Computed values

- GaAlO3 (R-3c): HSE06@PBE calculated band gap 4.52 eV [observed: GaAlO3 (alloy, R-3c): band gap = 6.45 eV (film, XPS energy-loss onset)]
- ordered In0.25Ga0.75Se (#156), (0001) plane strained biaxially by -2%: r2SCAN+rVV10 calculated band gap 1.54 eV
- ordered CdS0.5Se0.5 (#156), (0001) plane strained biaxially by +0.75%: PBE+D4 calculated band gap 0.74 eV
- orthorhombic chromium monoboride, (001) plane strained biaxially by -0.8%: PBEsol calculated band gap 0.00 eV [observed: unstrained CrB (orthorhombic, Bf type, Cmcm): band gap = 0 eV (metallic, no gap)]
- Y2AlN3 (#164), under 10 GPa pressure: HSE06@PBE calculated band gap 1.38 eV
- ordered Ga1.5Al0.5O3 (#146), (0001) plane strained biaxially by -0.8%: HSE06@PBE calculated band gap 5.33 eV [observed: Ga1.5Al0.5O3 (alloy, monoclinic beta, C2/m): band gap = 5.15 eV (film, XPS energy loss onset)]
- Ba3VMnO8 (#160), lattice fixed to that of Sr3VMnO8: PBEsol calculated band gap 1.09 eV
- ZrTe2 (zirconium ditelluride), two-dimensional (2D) nanosheet, εxx = +1%, other strain components zero, x ∥ shortest lattice vector: MS2 calculated band gap 0.00 eV
- WS2 (tungsten disulfide) (#194), (0001) plane strained biaxially by +1.5%: GW (G0W0@PBE) calculated band gap 1.34 eV [observed: unstrained WS2 (layer-type, P63/mmc): band gap = 1.35 eV]
- PbRu2ZrO6 (P4/mmm): r2SCAN calculated band gap 0.00 eV
- Ge2Y2Te5 (#164): GLLB-SC calculated band gap 1.53 eV
- ordered Si0.5Ge0.5 (#51), under 1.5 GPa pressure: HSE06 calculated band gap 0.90 eV [observed: Si0.5Ge0.5 (alloy, amorphous): optical gap = 1.45 eV (film, hydrogenated a-Si,Ge:H, about 50 at.% Ge, glow discharge, Tauc plot)]
- Sn2CSi5 (#35): revTPSS calculated band gap 0.00 eV
- CdGeH3F3 (#47), lattice fixed to that of CdSnH3F3: PBE calculated band gap 0.00 eV
- MoRu5 (#8): r2SCAN calculated band gap 0.00 eV
- PdAg2Cu3Sn2 (#6): LDA+SOC calculated band gap 0.00 eV
- ordered Ta0.25Nb0.75N (#166), under 7.5 GPa pressure: PBEsol calculated band gap 0.00 eV
- Pb2InNbO6 (Amm2), -2% biaxial strain in the (100) plane: PBE calculated band gap 2.79 eV
- Se (selenium) (#152): PBE+D3 calculated band gap 0.57 eV [observed: band gap = 1.74 eV (hexagonal, 300 K)]
- ordered GaAs0.25P0.75 (#215), ε_[110] = -2.4%, uniaxial: GLLB-SC calculated band gap 1.89 eV [observed: GaAs0.25P0.75 (alloy, F-43m): band gap = 2.12 eV (300 K, indirect, single-crystal epitaxial film, optical measurement)]
- Nb4VC5 (#166): r2SCAN calculated band gap 0.00 eV
- Ti5Nb2N7 (#12), C2/m atomic arrangement with 38% mixed pairs: PBE calculated band gap 0.00 eV
- ordered MgAl0.5Ga1.5O4 (#166): HSE06@PBE calculated band gap 5.24 eV
- BiSbSe3, sheet, +2.4% biaxial strain in its plane: LDA calculated band gap 0.44 eV
- TlRbAu2O4 (#38): mBJ calculated band gap 2.27 eV
- La3Ag (#194): PBE+D3(BJ) calculated band gap 0.00 eV
- 10H-silicon carbide (#156), ε_[0001] = -2%, uniaxial: HSE06@PBE calculated band gap 2.84 eV [observed: unstrained SiC (6H, P63mc): band gap = 3.0 eV (298 K)]
- In2GaAl3P6 (#115), (110) plane strained biaxially by -3%: optB88-vdW calculated band gap 1.36 eV
- BaSrNBr (#160): HSE06@PBE calculated band gap 2.58 eV
- Te (tellurium) (#221): SCAN calculated band gap 0.00 eV [observed: Te (P3221): band gap = 0.32 eV]
- ScNbCl8 (#3): HSE06 calculated band gap 2.57 eV
- Rb2KFeF6 (#225): PBE+U calculated band gap 3.95 eV